{"compound": "tantalum niobium oxide TaNbO4", "space_group": "C2/m, #12", "method": "HSE06", "computed least direct gap [eV]": 1.15}
{"compound": "CaSi7N10", "space_group": "Pc, #7", "method": "HSE06", "computed least direct gap [eV]": 5.25}
{"compound": "B3 MgTe", "experiment": "band gap = 3.6 eV", "method": "r2SCAN", "computed least direct gap [eV]": 3.10}
{"compound": "LiMgBN2", "space_group": "I-4m2, #119", "method": "HSE06", "computed least direct gap [eV]": 4.70}
{"compound": "monoclinic AlNbO4", "space_group": "C2/m", "method": "r2SCANh", "computed least direct gap [eV]": 5.19, "computed band gap with spin-orbit coupling [eV]": 4.95, "density [g/cm³]": 4.36, "energy above competing phases [meV/atom]": -28}
{"compound": "AsTeSe2", "space_group": "P1, #1", "method": "HSEsol", "computed least direct gap [eV]": 1.50, "computed band gap with spin-orbit coupling [eV]": 1.31, "density [g/cm³]": 4.43, "energy above competing phases [meV/atom]": 55}
{"compound": "Zr3GeO8", "space_group": "I-42m, #121", "method": "r2SCAN", "computed least direct gap [eV]": 4.75}
{"compound": "CsNO2", "space_group": "P3121, #152", "method": "HSE06", "computed least direct gap [eV]": 4.39}
{"compound": "thallium selenide Tl2Se3", "space_group": "C2/c, #15", "method": "HSE06", "computed least direct gap [eV]": 1.36}
{"compound": "zinc tantalum oxide Zn3Ta2O8", "space_group": "C2/c, #15", "experiment": "band gap = 4.5 eV (powder, UV-Vis diffuse reflectance)", "method": "HSE06", "computed least direct gap [eV]": 5.46}
{"compound": "Th2N2Se", "space_group": "P-3m1, #164", "method": "HSE06", "computed least direct gap [eV]": 2.46}
{"compound": "Hg2Cd2ZnTe5", "space_group": "C2", "method": "r2SCAN", "computed least direct gap [eV]": 0.54}
{"compound": "Sr6CaZr(BO3)6", "space_group": "R-3", "method": "HSE06", "computed least direct gap [eV]": 6.06, "density [g/cm³]": 4.01, "energy above competing phases [meV/atom]": 2}
{"compound": "B20 OsSi", "experiment": "band gap = 0.34 eV (direct), density = 13.71 g/cm³ (FeSi type)", "method": "HSE06", "computed least direct gap [eV]": 1.20, "density [g/cm³]": 13.62, "energy above competing phases [meV/atom]": -42}
{"compound": "Ga2Si2O7", "space_group": "C2/m, #12", "method": "HSE06", "computed least direct gap [eV]": 5.74, "computed band gap with spin-orbit coupling [eV]": 5.74, "density [g/cm³]": 4.47, "energy above competing phases [meV/atom]": 75}
{"compound": "Ag3Zn2SbO6", "space_group": "R-3c", "method": "HSE06", "computed least direct gap [eV]": 1.82}
{"compound": "calcium nickel oxide Ca2Ni3O8", "space_group": "C2/m, #12", "method": "HSE06", "computed least direct gap [eV]": 2.70}
{"compound": "SrZnAsF", "space_group": "P4/nmm, #129", "method": "HSE06", "computed least direct gap [eV]": 1.51}
{"compound": "TiGe2O6", "space_group": "C2/c, #15", "method": "HSE06", "computed least direct gap [eV]": 5.20}
{"compound": "rutile-type ZrO2", "space_group": "P42/mnm", "experiment": "ZrO2 (monoclinic, P21/c): smallest direct gap = 5.3 eV (electron energy loss spectroscopy); ZrO2 (phase not stated): band gap = 5.7 eV (approximate); ZrO2 (α, P21/c): density = 5.68 g/cm³", "method": "HSE06", "computed least direct gap [eV]": 5.28, "computed band gap with spin-orbit coupling [eV]": 5.24, "density [g/cm³]": 5.35, "energy above competing phases [meV/atom]": 51}
{"compound": "In3GaSb4", "space_group": "P-43m", "method": "HSE06", "computed least direct gap [eV]": 0.40}
{"compound": "barium strontium antimonide Ba2SrSb2", "space_group": "P21/c, #14", "method": "HSE06", "computed least direct gap [eV]": 1.85}
{"compound": "hollandite-type KAlTi3O8", "space_group": "Cm, #8", "method": "HSE06", "computed least direct gap [eV]": 4.27}
{"compound": "Ga2TeSe2", "space_group": "Cc, #9", "method": "r2SCAN+rVV10", "computed least direct gap [eV]": 0.93}
{"compound": "Sc2OI3", "space_group": "C2/m, #12", "method": "r2SCAN+rVV10", "computed least direct gap [eV]": 0.75}
{"compound": "KNaSO4", "space_group": "P3m1, #156", "method": "HSE06", "computed least direct gap [eV]": 7.26}
{"compound": "kesterite Cu2ZnGeS4", "space_group": "I-4, #82", "experiment": "band gap = 2.07 eV (300 K, optical transmission)", "method": "HSE06", "computed least direct gap [eV]": 1.95}
{"compound": "Cu2ZnSiSe3S", "space_group": "Cm, #8", "method": "HSE06", "computed least direct gap [eV]": 1.79}
{"compound": "TlBiP2Se6", "space_group": "P21/c, #14", "method": "HSE06", "computed least direct gap [eV]": 1.94}
{"compound": "lutetium zinc gallium oxide LuZnGaO4", "space_group": "P2/m, #10", "method": "r2SCANh", "computed least direct gap [eV]": 3.81, "computed band gap with spin-orbit coupling [eV]": 3.56, "density [g/cm³]": 7.48, "energy above competing phases [meV/atom]": 33}
{"compound": "orthorhombic Sc2W3O12", "experiment": "density = 4.44 g/cm³", "method": "r2SCANh", "computed least direct gap [eV]": 5.64, "density [g/cm³]": 4.45, "energy above competing phases [meV/atom]": -12}
{"compound": "calcium vanadium oxide Ca2V2O7", "space_group": "C2/m, #12", "experiment": "Ca2V2O7 (P-1): band gap = 2.67 eV (powder, UV-visible absorption edge)", "method": "HSE06", "computed least direct gap [eV]": 4.94}